{"formula": "C5H3ClN2O2", "sg": "P1", "case": "at p = 4 GPa", "xc": "DFT-LDA", "remark": "doubtful", "harmonic mean of the directional hole effective masses [m_0]": 2.604}
{"formula": "C2N2S3", "sg": "Pnma", "case": "at p = 8 GPa", "xc": "rev-vdW-DF2", "harmonic mean of the directional hole effective masses [m_0]": 1.762}
{"formula": "NaBa2O6Cl", "sg": "Fm-3m", "xc": "DFT (PBEsol)", "remark": "doubtful", "harmonic mean of the directional hole effective masses [m_0]": 2.017}
{"formula": "NiAs-type MgTe", "sg": "P63/mmc", "case": "+1% [1-100] uniaxial strain, lateral dimensions fixed", "xc": "DFT (PBEsol)", "harmonic mean of the directional hole effective masses [m_0]": 0.286, "strain energy per atom [meV per atom]": 0.627, "uniaxial normal stress (compression negative) [GPa]": 0.796}
{"formula": "SnPtSe4", "sg": "Imma", "xc": "r2SCAN meta-GGA", "harmonic mean of the directional hole effective masses [m_0]": 0.544}
{"formula": "CdZn4S2Se3", "sg": "Imm2", "case": "ε_biax = -3% in the (100) plane", "xc": "r2SCAN meta-GGA", "harmonic mean of the directional hole effective masses [m_0]": 0.332, "strain energy per atom [meV per atom]": 15.68, "average in-plane stress (σxx + σyy)/2 (tensile > 0) [GPa]": -3.740}
{"formula": "InAl3P4", "sg": "Amm2", "case": "same cell size and shape as GaAl3P4", "xc": "r2SCAN meta-GGA", "harmonic mean of the directional hole effective masses [m_0]": 0.336}
{"formula": "cubic CsPbBr3", "case": "+0.5% [110] uniaxial strain", "xc": "r2SCAN meta-GGA", "harmonic mean of the directional hole effective masses [m_0]": 0.178, "strain energy per atom [meV per atom]": 0.042, "uniaxial normal stress (compression negative) [GPa]": 0.081, "experimental value": "unstrained CsPbBr3 (Pnma): hole mass 0.24 m_e (single crystal, angle-resolved photoelectron spectroscopy)"}
{"formula": "Sc2TiO5", "sg": "Cmcm", "case": "ε_biax = +0.8% in the (001) plane", "xc": "r2SCAN meta-GGA", "harmonic mean of the directional hole effective masses [m_0]": 1.438, "strain energy per atom [meV per atom]": 1.593, "average in-plane stress (σxx + σyy)/2 (tensile > 0) [GPa]": 2.820}
{"formula": "Cd4GeSiO8", "sg": "P2/m", "case": "ε_biax = +1.6% in the (010) plane", "xc": "rev-vdW-DF2", "harmonic mean of the directional hole effective masses [m_0]": 2.052, "strain energy per atom [meV per atom]": 5.954, "average in-plane stress (σxx + σyy)/2 (tensile > 0) [GPa]": 4.998}
{"formula": "SrCaPb2Te4", "sg": "Imma", "case": "ordered Imma structure with 62% unlike-atom pairs", "xc": "r2SCAN meta-GGA", "harmonic mean of the directional hole effective masses [m_0]": 0.172, "energy relative to the P2/m ordering [meV per atom]": -8.614}
{"formula": "C6H2B2Cl2Se4", "sg": "P-1", "xc": "PBEsol+D3(BJ)", "remark": "doubtful", "harmonic mean of the directional hole effective masses [m_0]": 3.157}
{"formula": "In2Si2O7", "sg": "P21/m", "xc": "DFT (PBEsol)", "remark": "doubtful", "harmonic mean of the directional hole effective masses [m_0]": 3.775}
{"formula": "C10H18", "sg": "P21/c", "xc": "rVV10", "remark": "doubtful", "harmonic mean of the directional hole effective masses [m_0]": 2.430}
{"formula": "C2As2F12N2Te4", "sg": "P21/c", "case": "at p = 8 GPa", "xc": "DFT-LDA", "remark": "doubtful", "harmonic mean of the directional hole effective masses [m_0]": 1.218}
{"formula": "C18H12N4", "sg": "P-1", "xc": "non-SCC DFTB+LJ (tight binding)", "remark": "doubtful", "harmonic mean of the directional hole effective masses [m_0]": 4.689}